ordered HgS0.5Se0.5 (R3m) (at the lattice parameters of Cd2SSe) was studied in PBEsol, where its lowest optical phonon at the zone centre (negative if imaginary) equals 18.20 cm⁻¹.

In experiments on CuCl (F-43m), the highest zone-centre phonon is 173 cm⁻¹ (single crystal, 80 K, Raman). Within PET-OMat-S (machine-learned potential), wurtzite CuCl (P63mc) (remark: without LO-TO splitting) is found to have a highest zone-center phonon frequency of 254 cm-1.

Ni3Sn2Bi2 (Cm) was studied in PBE, where its density of states within about 0.2 eV of the Fermi level equals 0.516 states/eV per atom.

TaSi3C4 (P3m1) was studied in GFN1-xTB (tight binding) (remark: without LO-TO splitting), where its highest zone-center phonon frequency equals 785 cm-1.